Simulation summary

formula; symmetry; case; method; remark; result; experiment
tetragonal FeRh4AuGa2; #123; -; r2SCAN; -; formation enthalpy -0.39 eV per atom; -
Nb10Ge7; P-31m; -; SCAN+rVV10; -; formation enthalpy -0.58 eV per atom; -
rhombohedral KCd2Mg2As3; #166; -; HSE06; -; computed lowest direct bandgap 0.515 eV; -
hexagonal Mn2Ge; #189; -; SCAN+rVV10; -; computed energy band gap 0.00 eV; -
hexagonal Na2AgAuS2; #187; -; HSE06; -; V/N 20.9 Å^3/atom; -
orthorhombic ordered NaBr0.5I0.5; #74; -; PBEsol; -; B_0 19 GPa; -
rhombohedral ZnInSbSe; #160; -; LDA; doubtful: it includes the strain energy of another functional's geometry; formation enthalpy -0.24 eV per atom; -
YbLa2O4I; P4/mmm; +1% biaxial strain in the (001) plane; PBEsol; -; V/N 19.0 Å^3/atom; -
sylvite (KCl); -; -; r2SCAN; -; V/N 31.1 Å^3/atom; volume = 31.08 Å³/atom (298 K, diffraction)
trigonal Ta2TiGe3C6; #156; -; HISS; -; computed energy band gap 0.00 eV; -
orthorhombic C3H20N4O10; #42; -; HSE06+D3(BJ); doubtful; harmonic average of the effective mass of holes over crystal directions 5.946 mₑ; -
tetragonal CaMoO4; #88; at 16 GPa; HSE06; -; electron effective mass 3.08 mₑ; -
tetragonal MnFeSi4; #123; -; EV93; -; "mean density of states in a window of roughly ±0.2 eV centred on E_F 0.524 states/eV per atom; spin polarisation of the electronic states near the Fermi level -37.41 %; largest on-site spin moment 0.503 Bohr magnetons"; -
cubic K2CaPbCl6; #225; -; r2SCAN; -; computed energy band gap 4.74 eV; -
Y2Cu4As5; I4/mmm; +0.8% uniaxial strain along [110]; PET-MAD-S 1.6 (machine-learned potential); -; "energy relative to the unstrained structure 0.392 meV per atom; longitudinal stress in uniaxial tension (+) or compression (−) 0.860 GPa"; -
triclinic C6H4BrAsO2; #1; at 2 GPa; DD-r2SCANH; -; computed lowest direct bandgap 4.580 eV; -
trigonal Ca2TeF2; #164; -1% biaxial strain in the (11-20) plane; LDA; -; electron effective mass 0.54 mₑ; -
monoclinic Ti4CoAl3; #8; -; HSE06; -; computed energy band gap 0.00 eV; -
rhombohedral SnGeSc4S8; #160; -; mBJ; -; electron effective mass 1.13 mₑ; -
cubic AgGa; #221; -; LDA; -; V/N 16.4 Å^3/atom; volume = 15.94 Å³/atom (diffraction)
VFe5; Cmmm; -; PBEsol; doubtful; V/N 11.1 Å^3/atom; -
tetragonal GdAgOTe; #129; -; r2SCAN; -; B_0 75 GPa; -
triclinic C30H12O4; #2; at 6 GPa; rVV10; -; electron effective mass 1.97 mₑ; -
tetragonal RhPt8; #139; -; GFN1-xTB (tight binding); without LO-TO splitting; highest-frequency Γ mode without LO–TO splitting 136 cm-1; -